Calculated properties

Crystal, Space group, Case, Method, Result, expt.
rock-salt ScS, Fm-3m, P = 5 GPa, GGA-PBEsol, a-axis lattice constant 5.074 Å; density 3.915 g/cm^3; avg. NN distance rNN 2.537 Å; minimum first-shell distance around S 2.537 Å; longest center-to-vertex distance in the S coordination polyhedron 2.537 Å; volume change -4.053 %, "ScS (Fm-3m) at ambient pressure: a = 5.192 Å (Guinier powder X-ray diffraction), density = 3.66 g/cm³ (x-ray)"
Pb2SnS2Se, I4/mmm, +0.75% biaxial strain in the (001) plane, GGA-PBEsol, a-axis lattice constant 4.210 Å; unit cell dimension c 17.72 Å; density 7.152 g/cm^3; avg. NN distance rNN 2.927 Å; minimum first-shell distance around S 2.887 Å; longest center-to-vertex distance in the S coordination polyhedron 2.979 Å, -
NaYS2, R-3m, -, GGA-PBEsol, a-axis lattice constant 3.935 Å; unit cell dimension c 19.76 Å; density 3.309 g/cm^3; avg. NN distance rNN 2.765 Å; Y–neighbour distance averaged over the 6 closest atoms 2.722 Å, "a = 3.96, c = 19.867 Å (302 K, diffraction)"
β-cristobalite SiO2, I-42d, (001) plane strained biaxially by -1%, GGA-PBEsol, a-axis lattice constant 4.952 Å; unit cell dimension c 7.379 Å; density 2.205 g/cm^3; avg. NN distance rNN 1.621 Å; minimum first-shell distance around O 1.621 Å; longest center-to-vertex distance in the O coordination polyhedron 1.621 Å, "unstrained SiO2 (amorphous, fused quartz glass): density = 2.2 g/cm³ (293 K); unstrained SiO2 (β-cristobalite, I-42d): a = 5.07, c = 7.17 Å"
ScAu2, I4/mmm, -, GGA-PBEsol, a-axis lattice constant 3.510 Å; unit cell dimension c 8.681 Å; density 13.62 g/cm^3; avg. NN distance rNN 2.848 Å, "a = 3.508, c = 8.725 Å (MoSi2 type)"
rock-salt NaI, -, -, GGA-PBEsol, a-axis lattice constant 6.392 Å; density 3.811 g/cm^3; avg. NN distance rNN 3.196 Å; minimum first-shell distance around Na 3.196 Å; longest center-to-vertex distance in the Na coordination polyhedron 3.196 Å, "a = 6.5 Å, density = 3.667 g/cm³"
Nb3Sb, Pm-3n, -, GGA-PBEsol, a-axis lattice constant 5.235 Å; density 9.272 g/cm^3; avg. NN distance rNN 2.695 Å, "a = 5.26 Å (A15), density = 9.126 g/cm³ (β-W)"
ScCuS2, P3m1, under uniaxial strain of -0.8% in the [0001] direction, GGA-PBEsol, a-axis lattice constant 3.710 Å; unit cell dimension c 5.870 Å; density 4.096 g/cm^3; avg. NN distance rNN 2.320 Å; minimum first-shell distance around S 2.240 Å; longest center-to-vertex distance in the S coordination polyhedron 2.525 Å, "unstrained ScCuS2 (P3m1): a = 3.733, c = 6.098 Å (diffraction)"
w-AlN, -, (0001) plane strained biaxially by -1%, GGA-PBEsol, a-axis lattice constant 3.090 Å; unit cell dimension c 5.026 Å; density 3.276 g/cm^3; avg. NN distance rNN 1.885 Å; minimum first-shell distance around N 1.885 Å; longest center-to-vertex distance in the N coordination polyhedron 1.904 Å, "unstrained AlN (2H, P63mc): density = 3.26 g/cm³; unstrained AlN (wurtzite, P63mc): a = 3.112 Å (300 K)"
rock-salt KI, -, -, GGA-PBEsol, a-axis lattice constant 6.983 Å; density 3.238 g/cm^3; avg. NN distance rNN 3.492 Å; K–neighbour distance averaged over the 6 closest atoms 3.492 Å, "a = 7.05 Å (298 K), density = 3.13 g/cm³ (cubic, specific gravity)"
hexagonal WC, P-6m2, +1% biaxial strain in the (0001) plane, GGA-PBEsol, a-axis lattice constant 2.927 Å; unit cell dimension c 2.818 Å; density 15.55 g/cm^3; avg. NN distance rNN 2.200 Å; minimum first-shell distance around C 2.200 Å; longest center-to-vertex distance in the C coordination polyhedron 2.200 Å, "unstrained WC (WC type, P-6m2): a = 2.9, c = 2.828 Å; unstrained WC (hexagonal, P-6m2): density = 15.77 g/cm³ (X-ray density)"
Hf2ZrCN2, P-3m1, -, GGA-PBEsol, a-axis lattice constant 3.223 Å; unit cell dimension c 7.888 Å; density 11.43 g/cm^3; avg. NN distance rNN 2.275 Å, -